Calculated properties

WSnK2O6 in Fm-3m, no. 225
functional: GGA-PBEsol
Poisson's ratio from the Hill-averaged bulk and shear moduli: 0.244
longitudinal sound speed in the polycrystalline material: 7.080 km s⁻¹
vt (polycrystal): 4.119 km s⁻¹
Debye temperature from elastic wave velocities: 583.1 K

RuLa in Pm-3m, no. 221
functional: HSEsol+SOC
Poisson's ratio from the Hill-averaged bulk and shear moduli: 0.359
longitudinal sound speed in the polycrystalline material: 4.045 km s⁻¹
vt (polycrystal): 1.899 km s⁻¹
Debye temperature from elastic wave velocities: 228.5 K

YSrBaAsO6 in F-43m, no. 216
functional: GGA-PBEsol
Poisson's ratio from the Hill-averaged bulk and shear moduli: 0.275
longitudinal sound speed in the polycrystalline material: 6.545 km s⁻¹
vt (polycrystal): 3.646 km s⁻¹
Debye temperature from elastic wave velocities: 511.0 K

SnOs2Ti in Fm-3m, no. 225
functional: GGA-PBEsol
Poisson's ratio from the Hill-averaged bulk and shear moduli: 0.290
longitudinal sound speed in the polycrystalline material: 5.341 km s⁻¹
vt (polycrystal): 2.905 km s⁻¹
Debye temperature from elastic wave velocities: 388.2 K

Na3AsSe4 in I-43m, no. 217
functional: GGA-PBEsol
remark: doubtful: two programs disagree under PBEsol
Poisson's ratio from the Hill-averaged bulk and shear moduli: 0.400
vt (polycrystal): 1.116 km s⁻¹
Debye temperature from elastic wave velocities: 130.2 K

Cu3PS4 in P-43m, no. 215
functional: BLYP
Poisson's ratio from the Hill-averaged bulk and shear moduli: 0.297
longitudinal sound speed in the polycrystalline material: 5.135 km s⁻¹
vt (polycrystal): 2.761 km s⁻¹
Debye temperature from elastic wave velocities: 342.1 K

Pt8Mo2WCr in I4/mmm, no. 139
functional: GGA-PBEsol
Poisson's ratio from the Hill-averaged bulk and shear moduli: 0.304
longitudinal sound speed in the polycrystalline material: 4.908 km s⁻¹
vt (polycrystal): 2.603 km s⁻¹
Debye temperature from elastic wave velocities: 353.4 K

A15 AuZr3
functional: GGA-PBEsol
Poisson's ratio from the Hill-averaged bulk and shear moduli: 0.300
longitudinal sound speed in the polycrystalline material: 4.652 km s⁻¹
vt (polycrystal): 2.486 km s⁻¹
Debye temperature from elastic wave velocities: 303.5 K

antifluorite Mg2Ge
functional: r²SCAN
Poisson's ratio from the Hill-averaged bulk and shear moduli: 0.158
longitudinal sound speed in the polycrystalline material: 6.273 km s⁻¹
vt (polycrystal): 3.997 km s⁻¹
Debye temperature from elastic wave velocities: 471.2 K
experiment: Debye temperature = 492 K (from elastic constants measured by sound velocities at 80-300 K)

Cr3Rb3SeS5 in Cm, no. 8
functional: GGA-PBEsol
Poisson's ratio from the Hill-averaged bulk and shear moduli: 0.256
longitudinal sound speed in the polycrystalline material: 4.911 km s⁻¹
vt (polycrystal): 2.812 km s⁻¹
Debye temperature from elastic wave velocities: 335.8 K

W2MoTa in Fm-3m, no. 225
functional: GGA-PBEsol
Poisson's ratio from the Hill-averaged bulk and shear moduli: 0.309
longitudinal sound speed in the polycrystalline material: 5.199 km s⁻¹
vt (polycrystal): 2.733 km s⁻¹
Debye temperature from elastic wave velocities: 361.0 K

LiCsTeO4 in F-43m, no. 216
functional: AM05
Poisson's ratio from the Hill-averaged bulk and shear moduli: 0.340
longitudinal sound speed in the polycrystalline material: 3.545 km s⁻¹
vt (polycrystal): 1.744 km s⁻¹
Debye temperature from elastic wave velocities: 205.8 K